Calculated properties

- InGa4PAs4 [R3m], at 2 GPa: HSE06 calculated bandgap 1.07 eV
- In6GaAs3Sb4 [Cm]: PBEsol calculated bandgap 0.00 eV
- 3R-CuGaO2, +1.6% uniaxial strain along [0001]: HSE06 calculated bandgap 2.34 eV [measured: unstrained CuGaO2 (R-3m): band gap = 2.55 eV (powder, optical absorption)]
- ordered Mg0.5Zn0.5S0.25Se0.75 [P3m1], +2% uniaxial strain along [11-20]: r2SCAN calculated bandgap 2.08 eV
- Sc2YN3 [P-3m1]: HSE06 calculated bandgap 0.93 eV
- Pd8SnGe [C2/m]: rVV10 calculated bandgap 0.00 eV
- Ta2VSiC4 [P3m1], on the lattice of Ta2NbSiC4: HSE06 calculated bandgap 0.00 eV
- TiRuAl2 [P4/mmm]: OFR2 calculated bandgap 0.00 eV
- Sn3GeO8 [Cmmm]: HSE06 calculated bandgap 2.87 eV
- MgHg5Se4Te2 [P31m]: B3PW91 calculated bandgap 0.65 eV
- Cu2InAlSe4 [I-4], +0.75% biaxial strain in the (001) plane: TASK calculated bandgap 1.19 eV
- GaBiSe [P21/m]: LDA calculated bandgap 0.32 eV